First-principles data

- TaNbC₂ in P6̄m2, No. 187: PET-OMAD-S (machine-learned potential) volume 13 Å³/atom
- BiSb in R3m: rSCAN volume 34 Å³/atom
- GeSiO₄ in I4̄, No. 82: MACE-MPA-0+D3(BJ) (machine-learned potential) volume 15 Å³/atom
- LaPtSn in F4̄3m, No. 216: PET-OMat-S (machine-learned potential) volume 27 Å³/atom; vs experiment: LaPtSn (Pnma): volume 23.63 Å³/atom (diffraction)
- HgZnTe₂ in P6₃mc, No. 186: DFT (PBEsol) volume 31 Å³/atom
- BaSrPdO₃ in Imm2, No. 44, at 3 GPa: MACE-MPA-0 (machine-learned potential) volume 16 Å³/atom
- InSc₃O₆ in Pm, No. 6, at 2 GPa: DFT (PBE) volume 13 Å³/atom
- Bi2CoAlO6 in Pmm2: rev-vdW-DF2 (remark: not the ground state) volume 13 Å³/atom
- Cd₃HgTe₄ in P4̄3m, No. 215: PET-OMAD-S (machine-learned potential) volume 34 Å³/atom
- CsBrF in I4/mmm, No. 139: PET-OMAD-S (machine-learned potential) volume 30 Å³/atom
- InGaN₂ in P4̄m2, No. 115: DFT (PBE) volume 14 Å³/atom
- CsNaCl₂ in Cmcm, No. 63: DFT (PBE) volume 32 Å³/atom
- GeSi₇C₈ in P3m1, No. 156: SevenNet-l3i5 (machine-learned potential) volume 11 Å³/atom
- cubic BiO₂: DFT (PBEsol) volume 13 Å³/atom; vs experiment: BiO2 (P21/m): volume 23.80 Å³/atom (298 K, diffraction)
- Ag in Fm-3m: DFT (PBEsol) volume 17 Å³/atom; vs experiment: volume 16.87 Å³/atom (diffraction)
- CaF2-type CoSi₂: r2SCAN meta-GGA volume 13 Å³/atom; vs experiment: volume 12.87 Å³/atom (diffraction)
- LiMgPdCd in F4̄3m, No. 216: DFT (PBE) volume 17 Å³/atom
- GaAl₂As₃ in P3m1, No. 156, -1% biaxial strain in the (11-20) plane: PET-OMAD-S (machine-learned potential) volume 23 Å³/atom
- Co₃Cu₄Pt in P3m1, No. 156: EAM (force field) volume 12 Å³/atom
- luzonite AlGa₃As₄: DFT-LDA volume 22 Å³/atom
- TaAs in Fm3̄m, No. 225: DFT (PBE) volume 18 Å³/atom
- CsRbSn2I6 in P4/mmm: DFT (PBEsol) volume 47 Å³/atom
- ZrNb₂N₃ in Immm, No. 71, +2.4% biaxial strain in the (100) plane: DFT (PBE) volume 12 Å³/atom
- Ag₂P in P6/mmm, No. 191: r2SCAN meta-GGA volume 18 Å³/atom